Hf2MnAu (P4/mmm) by TPSS => volume 17.3 Å³/atom
TaAu5 (C2/m) by r2SCAN-L => volume 18.1 Å³/atom
RaAlInTe4 (I222), -2.4% uniaxial strain along [100] by r2SCAN => volume 38.5 Å³/atom
copper aluminum dioxide (I-42d) by MACE-MPA-0 (machine-learned potential) => volume 11.3 Å³/atom [measured: CuAlO2 (R-3m): volume = 10.04 Å³/atom (diffraction)]